At the HSE06 level, matlockite-type lanthanum oxychloride (structure from r2SCAN relaxation) shows a calculated band gap of 5.70 eV.
At the rev-vdW-DF2 level, rhenium tetraboride (P63/mmc) shows a single-crystal elastic constant C33 of 1005 GPa, a single-crystal elastic constant C44 of 170 GPa and a single-crystal elastic constant C66 of 221 GPa.
At the PET-MAD, Reuss's bound at 300 K, on a structure that the potential relaxed and DFT didn't level, α-calcium shows a B0 of 17 GPa. Experiment gives Ca (Fm-3m) a bulk modulus of 17.5 GPa (298 K).
According to optB88-vdW, topaz-OH (Al2SiO4(OH)2) (Pnma) has a B0 of 155 GPa.
According to vdW-DF-cx, gamma-copper(I) iodide has a V/N of 26.8 A^3/atom. Experiment gives it a volume of 27.74 Å³/atom (diffraction).
At the G0W0@PBE level, SrTa2O6 (Pnma) (on the r2SCAN structure) shows a calculated band gap of 5.08 eV. In experiments on it, the band gap is 4.4 eV (orthorhombic).
At the revTPSS level, AgAuTe4 (P2/c) (remark: without LO-TO splitting) shows a top zone-centre optical mode of 170 cm-1. Measurements on AgAuTe4 (P2/c) find a highest zone-centre phonon of 158 cm⁻¹ (300 K, polarized Raman).
At the r2SCAN, at 300 K with vibrations level, intermetallic Mn3Sn (P63/mmc) shows a V/N of 16.9 A^3/atom. Experiment gives it a volume of 15.77 Å³/atom (diffraction).
At the BEEF-vdW level, farringtonite magnesium phosphate (P21/c) shows a calculated band gap of 5.20 eV.
According to SCAN, Ba2YCu3O7 (Pmmm) has a V/N of 13.2 A^3/atom. Measurements on Ba2YCu3O7 (Pmmm) find a volume of 13.24 Å³/atom (diffraction).
According to BEEF-vdW, intermetallic Ti2Ga (P63/mmc) has a formation energy from the elements of -0.38 eV atom⁻¹. Measurements on it find a formation enthalpy of -117 kJ/mol (give or take 0.015, by high-temperature direct synthesis calorimetry).
According to BEEF-vdW, TlCl (Pm-3m) has a lattice parameter along the a axis of 3.961 angstrom. Experiment gives it a = 3.837 Å (CsCl type).
According to rev-vdW-DF2, rock-salt europium telluride (Fm-3m) (remark: the same as without the splitting, since it is a metal in rev-vdW-DF2) has a NAC-corrected ω_max at Γ of 119 cm-1. Measurements on EuTe (phase not stated) find a zone-centre LO phonon of 145 cm⁻¹ (1.8 K, resonant Raman scattering).
According to vdW-DF-cx, cubic strontium titanate (Pm-3m) has a V/N of 11.9 A^3/atom. Experimentally, it has a volume of 11.91 Å³/atom (diffraction).
At the OFR2, Reuss's bound, as under hydrostatic pressure level, paraelectric SbSI (Pnma) shows a B0 of 16 GPa.
According to vdW-DF2, zinc-blende beryllium selenide (F-43m) has a formation energy from the elements of -0.85 eV atom⁻¹.
According to PBEsol, ScSI (Pmmn) has a V/N of 29.4 A^3/atom.
At the PBE0 level, dicalcium cuprate (Immm) shows a calculated band gap of 4.08 eV. In the lab, it shows a band gap of 1.7 eV (electron spectroscopy).
According to revPBE+D3, Nd2Zr2O7 (Fd-3m) has a V/N of 13.9 A^3/atom. Measurements on Nd2Zr2O7 (Fd-3m) find a volume of 13.86 Å³/atom (diffraction).
At the AM05 level, CuSiO3·H2O dioptase shows a spin magnetic moment μS on the copper atom of 0.58 μB.
At the CAM-B3LYP level, CoSb3 (Im-3) (on the r2SCAN structure) shows a calculated band gap of 2.67 eV. Experiment gives it a band gap of 0.03 eV (skutterudite, ultraviolet photoemission spectroscopy).
According to HSE06+D3, vaesite (nickel disulfide) (remark: D3 may have made this false) has a formation energy from the elements of -0.70 eV atom⁻¹. Experimentally, it has a formation enthalpy of -131.38 kJ/mol, or -0.45388 eV/atom (cubic, 298.15 K).
According to vdW-DF3-opt2, chalcopyrite manganese germanium diphosphide (remark: in its own antiferromagnetic order) has a net spin moment of 0.00 Bohr magnetons per atom.
According to SCAN, ZrSiO4 (I41/amd) has a formation energy from the elements of -3.46 eV atom⁻¹. Experimentally, ZrSiO4 (I41/amd) has a formation enthalpy of -2024 kJ/mol (298 K, NIST-JANAF thermochemical tables).
At the PBE0 level, Si2ON2 (Cmc21) shows a lattice parameter along the a axis of 8.886 angstrom, a unit-cell parameter b of 5.508 angstrom and a c of 4.858 angstrom. In the lab, it shows a = 8.872, b = 5.492, c = 4.849 Å (diffraction, on the paper's own axes).
At the RPBE level, chalcostibite CuSbS2 (Pnma) shows a NAC-corrected ω_max at Γ of 318 cm-1.
At the HSE06+D3 level, intermetallic GdAg2 (I4/mmm) shows a formation energy from the elements of -0.28 eV atom⁻¹.
At the r2SCANh level, C11b Hf2Cu shows a lattice parameter along the a axis of 3.157 angstrom and a c of 11.226 angstrom. When Hf2Cu (I4/mmm) is measured, a = 3.164, c = 11.153 Å (C11b).
According to LDA, cesium iodate (R3m) has a formation energy from the elements of -1.23 eV atom⁻¹. In experiments on CsIO3 (phase not stated), the formation enthalpy is -525.9 kJ/mol, or -1.09 eV/atom (298 K).
At the r2SCAN+D4 level, Ca4LaO(BO3)3 (Cm) shows a V/N of 12.8 A^3/atom. When Ca4LaO(BO3)3 (Cm) is measured, the volume is 13.01 Å³/atom (diffraction).
According to r2SCAN, chromium monosilicide (P213) has a lattice parameter along the a axis of 4.622 angstrom. Experiment gives CrSi (P213) a = 4.62 Å (B20 (FeSi type)).
At the MACE-MPA-0 (a learned potential that was trained on PBE), at its own relaxed structure and not DFT's level, Co2MnGe (Fm-3m) shows a V/N of 11.8 A^3/atom.